Computed values

brannerite-type magnesium metavanadate | LDA | formation energy -2.75 eV per atom [experimental value: formation enthalpy = -526.19 kcal/mol (298 K)]
yttrium platinum antimonide (YPtSb) (F-43m) | r²SCAN+rVV10, corrected for spin-orbit coupling | formation energy -1.32 eV per atom
common salt (NaCl) | r²SCAN-L | formation energy -2.04 eV per atom [experimental value: formation enthalpy = -411.15 kJ/mol (298.15 K)]
Cs2AgBiBr6 (Fm-3m) | r2SCAN | formation energy -1.31 eV per atom
CePt (Cmcm) | r²SCANh | formation energy -1.36 eV per atom [experimental value: formation enthalpy = -207.6 kJ/mol (298 K, high temperature calorimetry)]
atokite (Pd3Sn) | MS2 | formation energy -0.54 eV per atom
B2 TiOs (Pm-3m) | revPBE+D3 | formation energy -0.74 eV per atom
cadmium metasilicate (CdSiO3) (P2_1/c) | revPBE+D3 | formation energy -2.07 eV per atom [experimental value: formation enthalpy = -1189 kJ/mol, or -2.465 eV/atom (monoclinic, 298 K)]
inverse Heusler Fe2CoGa | revPBE | formation energy -0.13 eV per atom
CoBr2 (P-3m1) | optB86b-vdW | formation energy -0.28 eV per atom [experimental value: formation enthalpy = -0.7632 eV/atom (C6, 298 K)]
long-period superstructure ε-Cu3Sn | B3LYP | formation energy 0.06 eV per atom [experimental value: Cu3Sn (orthorhombic Cu3Ti type, Pmmn): formation enthalpy = -32.8 kJ/mol]
yttrium disilicide (YSi2) (P6/mmm) | B3LYP | formation energy -0.34 eV per atom
K2Ce(PO4)2 (I4_1/amd) | r2SCAN | formation energy -2.79 eV per atom
rhombohedral titanous fluoride | PBEsol | formation energy -3.35 eV per atom [experimental value: formation enthalpy = -343.1 kcal/mol (298 K)]
Rh2Si (Pnma) | PBEsol | formation energy -0.78 eV per atom
CdCl2-type CoCl2 (R-3m) | PBE+D3 (remark: D3 may have made this false) | formation energy -0.69 eV per atom [experimental value: formation enthalpy = -76.9 kcal/mol (298 K)]
Bi2Mo2O9 (P2_1/c) | SCAN | formation energy -1.80 eV per atom
zinc gallium oxide spinel | vdW-DF-cx | formation energy -1.88 eV per atom
Na2Ti2As2O (I4/mmm) | PBE | formation energy -1.25 eV per atom
rock-salt TiN (Fm-3m) | HSE06 | formation energy -1.82 eV per atom [experimental value: formation enthalpy = -337.86 kJ/mol (298 K)]
RhGa3 (P42/mnm) | r²SCAN+rVV10 | formation energy -0.42 eV per atom [experimental value: formation enthalpy = -0.465 eV per atom (by direct synthesis calorimetry)]
1T-TiS2 (P-3m1) | BEEF-vdW | formation energy -1.30 eV per atom [experimental value: formation enthalpy = -407.1 kJ/mol (hexagonal, 298 K)]
Cs2Sb (Pnma) | r²SCAN0 | formation energy -0.62 eV per atom
Ba3Ho2P4S16 (Pbcn) | r²SCAN+D3 | formation energy -1.40 eV per atom